Calculated properties

rhombohedral Li2ZrTeO6 (01-15) surface [R3, rhombohedral] by r²SCAN (remark: may be polar) => E_surf 1.56 J m⁻²
C54 TiSi2 (311) surface [Fddd, orthorhombic] by r²SCAN => electron work function 4.14 eV [measured: TiSi2 (Fddd): work function = 4.53 eV (photoemission in ultrahigh vacuum)]
Na2CdS2 [Ibam] by HSE06 => calculated band gap 2.74 eV
monoclinic Zr2Se3 [C2/m, monoclinic], wavelength: 633, thickness: 10 by r²SCAN => minimum principal-axis plasma energy ħω_p,min 2.97 eV, middle principal plasma frequency normalised by the highest 0.98, power reflection coefficient at 633 nm 29 %, localized surface plasmon resonance quality factor −ε_1/ε_2 at 633 nm 0.00, CIE 1976 lightness (L*) 55, a* (+ red, − green) 8
tetragonal CuAl3P2Se2 [P-4m2, tetragonal] by r²SCAN => average volume per atom 21.1 A^3/atom
triclinic Ba6Mg11F34 [P-1, triclinic] by r²SCAN => K_0 67 GPa
tetragonal Ca2Pd6As2P3 [I4/mmm, tetragonal] by r²SCAN => shear modulus G 40 GPa, E 109 GPa
monoclinic HgAu3I3 [C2/m, monoclinic] by r2SCAN+rVV10 => density 8.83 g cm⁻³, energy above the convex hull of competing phases 179 meV atom⁻¹, cohesive energy of the solid 2.34 eV atom⁻¹
alpha-SrTa2O6 by r2SCANh => high-frequency dielectric constant 4.26, min. optical phonon freq. (Γ point) 44 1/cm, ω_max(Γ) with LO–TO splitting 925 1/cm
gamma-Sr2GeSe4, temperature: 300 by HSE06 => lattice thermal conductivity along the c axis at 300 K (BTE, HSE06) 0.45 W/m-K
Sc2Rh5ZnB2 [P4/mbm] by r²SCAN => average volume per atom 13.1 A^3/atom
orthorhombic Co3B [Pnma, orthorhombic] by r²SCAN => formation enthalpy -0.11 eV atom⁻¹